We ran GGA-PBEsol on Nb2CSi [P63/mmc] (remark: without LO-TO splitting) and found that its ω_max(Γ) is 620 cm⁻¹.
We ran MACE-MPA-0 (machine-learned potential) on Co2Pt3 [I4/mmm] (remark: without LO-TO splitting) and found that its ω_max(Γ) is 224 cm⁻¹.
When V3Ru5 [Pbam] is calculated with MACE-MPA-0 (machine-learned potential) (remark: without LO-TO splitting), the ω_max(Γ) is 255 cm⁻¹.
When BaPtNiAl5 [Imm2] is calculated with GGA-PBEsol (remark: without LO-TO splitting), the ω_max(Γ) is 439 cm⁻¹.
When Ti3MoC3 [Cmcm] is calculated with PET-OMAD-S (machine-learned potential) (remark: without LO-TO splitting), the ω_max(Γ) is 741 cm⁻¹.
We ran PET-OMat-S (machine-learned potential) on Nb6Mo5Pt [Immm] (remark: without LO-TO splitting) and found that its ω_max(Γ) is 242 cm⁻¹.
We ran PET-MAD-S 1.6 (machine-learned potential) on Zn2GaPN4 [I-4] (remark: without LO-TO splitting) and found that its ω_max(Γ) is 868 cm⁻¹.
We ran PET-OMat-S (machine-learned potential) on CrFe5Ni6 [C2/m] (remark: without LO-TO splitting) and found that its ω_max(Γ) is 279 cm⁻¹.
We ran GGA-PBEsol on PtPd5Cu6 [Cmmm] (remark: without LO-TO splitting) and found that its ω_max(Γ) is 239 cm⁻¹.
We ran MACE-MPA-0 (machine-learned potential) on BaMgAu [P-62m] (remark: without LO-TO splitting) and found that its ω_max(Γ) is 190 cm⁻¹.
We ran GGA-PBEsol on TiPtAu [P4/nmm] (remark: without LO-TO splitting) and found that its ω_max(Γ) is 267 cm⁻¹.
We ran PET-MAD-S 1.6 (machine-learned potential) on Ca4InSb [P4/mmm] (remark: without LO-TO splitting) and found that its ω_max(Γ) is 199 cm⁻¹.
We ran GGA-PBEsol on SrScSn [P4/nmm] (remark: without LO-TO splitting) and found that its ω_max(Γ) is 210 cm⁻¹.
When Sc2AgGa2 [P4/mbm] is calculated with GGA-PBEsol (remark: without LO-TO splitting), the ω_max(Γ) is 278 cm⁻¹.
We ran MACE-MPA-0+D3(BJ) (machine-learned potential) on In3BAs2Sb2 [Cm] (remark: without LO-TO splitting) and found that its ω_max(Γ) is 469 cm⁻¹.
We ran MACE-MPA-0 (machine-learned potential) on KNaPH [P3m1] (remark: without LO-TO splitting) and found that its ω_max(Γ) is 1983 cm⁻¹.
When Mg2Ru2Sn [P4/mbm] is calculated with GGA-PBEsol (remark: without LO-TO splitting), the ω_max(Γ) is 271 cm⁻¹.
We ran SevenNet-l3i5 (machine-learned potential) on TiNbMoZn [P4mm] (remark: without LO-TO splitting) and found that its ω_max(Γ) is 206 cm⁻¹.
When WNiAl [Cmmm] is calculated with PET-OMat-S (machine-learned potential) (remark: doubtful: it relaxed to a cell whose proportions differ from the given one's by over 8%; without LO-TO splitting), the ω_max(Γ) is 334 cm⁻¹.
We ran GGA-PBEsol on LaPtPdAl2 [P4/nmm] (remark: without LO-TO splitting) and found that its ω_max(Γ) is 320 cm⁻¹.
When SrCO3 [Ama2] is calculated with GGA-PBEsol (remark: without LO-TO splitting), the ω_max(Γ) is 1526 cm⁻¹. In experiments on SrCO3 (Pnma), the highest zone-centre phonon is 1546 cm⁻¹ (298 K, Raman spectroscopy).
When Mg6RhAg2 [P-3m1] is calculated with PET-MAD-S 1.6 (machine-learned potential) (remark: without LO-TO splitting), the ω_max(Γ) is 308 cm⁻¹.
We ran PET-OMat-S (machine-learned potential) on CaNi2Ga2 [P4/nmm] (remark: without LO-TO splitting) and found that its ω_max(Γ) is 236 cm⁻¹.
We ran GGA-PBEsol on RuCo4Si5 [P4/mmm] (remark: without LO-TO splitting) and found that its ω_max(Γ) is 459 cm⁻¹.
When RhCu2Al3 [P-3m1] is calculated with GGA-PBEsol (remark: without LO-TO splitting), the ω_max(Γ) is 320 cm⁻¹.
We ran SevenNet-0 (machine-learned potential) on Ti2NiAu [P4mm] (remark: without LO-TO splitting) and found that its ω_max(Γ) is 259 cm⁻¹.
We ran GGA-PBEsol on Co8Sn [I4/mmm] (remark: without LO-TO splitting) and found that its ω_max(Γ) is 300 cm⁻¹.
When ZrSn4S10 [C2/m] is calculated with rVV10 (remark: without LO-TO splitting), the ω_max(Γ) is 314 cm⁻¹.
When NbW4Mo [Amm2] is calculated with PET-MAD-S 1.6 (machine-learned potential) (remark: without LO-TO splitting), the ω_max(Γ) is 226 cm⁻¹.
When ZrMn2P2 [I4/mmm] is calculated with MACE-MPA-0 (machine-learned potential) (remark: doubtful: it relaxed to a cell whose proportions differ from the given one's by over 8%; without LO-TO splitting), the ω_max(Γ) is 347 cm⁻¹.
We ran GGA-PBEsol on Co2Al [Cmmm] (remark: without LO-TO splitting) and found that its ω_max(Γ) is 392 cm⁻¹.
We ran EAM (force field) on Ti3W4 [Fmm2] (remark: without LO-TO splitting) and found that its ω_max(Γ) is 282 cm⁻¹.